With DFT (PBEsol), we obtain for monoclinic SrTcO3 (C2/m) a speed of sound (shear waves, polycrystal) of 2.775 km/s and a Θ_D (elastic) of 376.9 K. Calculations on tetragonal Nb4N5(110) surface (I4/m) (slab thickness = 9.7 Å) with DFT-LDA yield a calculated energy gap of 0.00 eV. Calculations on Br substituting for I (site 2 of 2) in K2ScTlI6 (R3) (1 in 24) with DFT (PBEsol) yield a substitutional energy of -0.49 eV. With SevenNet-0 (machine-learned potential), we obtain for neutral antisite Ga on the Te sublattice in monoclinic Y4GaTeSe2 (P2/m) (supercell size: 32 atoms, reference: pure elements) an energy of formation of 1.48 eV. Measurements on VPd3 (I4/mmm) find a shear modulus of 75.5 GPa (ultrasonic sound velocities at 10 MHz). Calculations on L12 VPd3 with SevenNet-l3i5 (machine-learned potential) yield a G_Hill of 66.15 GPa, an E_VRH of 176.6 GPa, a single-crystal elastic constant C11 of 234.0 GPa, a single-crystal elastic constant C12 of 150.7 GPa, a single-crystal elastic constant C44 of 90.20 GPa and an isotropic Poisson ratio (VRH) of 0.335. Calculations on a Hg-on-Zn substitution in tetragonal MgCd2Zn2O5 (I-4m2) (1 of 10 replaced) with HSE06 hybrid DFT (remark: doubtful: it includes the strain energy of another functional's geometry) yield a substitutional energy of 2.88 eV. With optB88-vdW, we obtain for monoclinic Mg5Zn3 (C2/m) (remark: doubtful) a density of electronic states g(E) within roughly 0.4 eV on either side of the Fermi level of 0.304 states/eV per atom. Calculations on a Ga-on-In substitution (site 5 of 8) in monoclinic In8N5P3 (Pm) (1 of 16 replaced) with DFT (PBEsol) yield a density of electronic states g(E) within roughly 0.4 eV on either side of the Fermi level of 0.088 states/eV per atom. With HSE06 hybrid DFT, we obtain for CaHf3N4 (P63/mmc) a density of electronic states g(E) within roughly 0.4 eV on either side of the Fermi level of 0.205 states/eV per atom. Calculations on a sheet of UB2O6 (C2) (1 layer) with rVV10 yield a calculated minimum direct band gap of 2.517 eV. With rev-vdW-DF2, we obtain for Y2HfP3 (I4/mmm) a density of electronic states g(E) within roughly 0.4 eV on either side of the Fermi level of 0.272 states/eV per atom. Calculations on NbW2Ge2Si4 (I4mm) with HISS yield a calculated energy gap of 0.00 eV. With HSE06 hybrid DFT, we obtain for monoclinic Y3BiTe2(100) surface (C2/m) (slab thickness = 12.3 Å) a density of electronic states g(E) within roughly 0.2 eV on either side of the Fermi level of 0.461 states/eV per atom. Calculations on trigonal Hf2ZrSiC4 (P3m1) with DFT (PBEsol) (remark: without LO-TO splitting) yield a highest optical phonon frequency at Γ of 812 cm-1. Calculations on a neutral Sn vacancy (next to 3 Si and 1 Sn) in SiSn (P2/m) (24-atom cell) with DFT (PBEsol) yield a density of electronic states g(E) within roughly 0.4 eV on either side of the Fermi level of 0.281 states/eV per atom. With DFT (PBEsol), we obtain for cubic PdBiSe(001) surface (P2_13) (slab thickness = 12.8 Å) a density of electronic states g(E) within roughly 0.2 eV on either side of the Fermi level of 0.421 states/eV per atom. With MACE-MPA-0 (machine-learned potential), we obtain for trigonal Ni2In2Bi (P3m1) a single-crystal elastic constant C44 of 26.91 GPa, an isotropic Poisson ratio (VRH) of 0.340, an aggregate compressional wave velocity V_P of 3.369 km/s, a speed of sound (shear waves, polycrystal) of 1.657 km/s and a Θ_D (elastic) of 203.9 K. Calculations on a Zr-on-Sr substitution in triclinic Sr2Pt2Sn (P-1) (1 of 12 replaced) with HSE06 hybrid DFT yield a density of electronic states g(E) within roughly 0.4 eV on either side of the Fermi level of 0.416 states/eV per atom. Calculations on a neutral Hf monovacancy in orthorhombic HfNbN2 (Pbcm) (simulation box of 32 atoms) with r2SCAN meta-GGA yield a density of electronic states g(E) within roughly 0.4 eV on either side of the Fermi level of 0.323 states/eV per atom. With HSE06 hybrid DFT, we obtain for tetragonal Zr6C2N(101) surface (P4_2/mnm) (slab thickness = 9.5 Å) a calculated energy gap of 0.00 eV. With r2SCAN meta-GGA, we obtain for NiIn3AuAg (I4/mmm) a density of electronic states g(E) within roughly 0.4 eV on either side of the Fermi level of 0.410 states/eV per atom. With PET-MAD-S 1.6+D3(BJ) (machine-learned potential), we obtain for trigonal NaIrS2(10-10) surface (P-3m1) (slab thickness = 15.7 Å) an E_surf of 1.16 J/m2. With DFT (PBEsol), we obtain for rhombohedral Pt2NiCu5 (R3m) a density of electronic states g(E) within roughly 0.2 eV on either side of the Fermi level of 0.671 states/eV per atom, a DOS spin polarization near E_F of -39.78 % and a max. atomic spin moment m_s of 0.524 μB. With HSE06 hybrid DFT, we obtain for a Cl-on-F substitution (next to 6 F and 3 La) in trigonal lanthanum fluoride (P-3c1) (1 of 54 replaced) a substitutional energy of 3.20 eV. Calculations on a neutral O vacancy (site 1 of 5) in NbTi5O12 (C2/m) (36-atom cell) with DFT (PBEsol) yield a density of electronic states g(E) within roughly 0.4 eV on either side of the Fermi level of 0.472 states/eV per atom. Calculations on a neutral Li-on-Cd antisite (site 3 of 3) in RbLiCd3O4 (Cm) (27-atom cell, from the pure elements) with r2SCAN meta-GGA (remark: doubtful) yield an energy of formation of 0.25 eV. With r2SCAN meta-GGA, we obtain for monoclinic Ti2Ru5Al3(110) surface (P2/m) (slab thickness = 8.3 Å) a work function Φ of 3.74 eV. Calculations on a neutral Zr monovacancy in a sheet of HfZrS4 (simulation box of 24 atoms) with r2SCAN+D3(BJ)-ATM yield a valence band maximum below the vacuum level of 6.63 eV. With HSEsol, we obtain for tetragonal LaAg3Al(100) surface (I4mm) (slab thickness = 8.6 Å) a work function Φ of 3.57 eV. Calculations on Zn3HgS4 (P63mc) with HSE06 hybrid DFT yield a calculated energy gap of 2.43 eV. Calculations on Si substituting for In in InGaSb2 (I-42d) (1 in 8) with DFT-LDA (remark: doubtful: it includes the strain energy of another functional's geometry) yield a substitutional energy of 1.14 eV. Calculations on an atomically thin sheet of rhombohedral Bi2S2Te (R-3m) (1-layer) with PBEsol+D3(BJ) yield an electron affinity (EA) of 4.87 eV.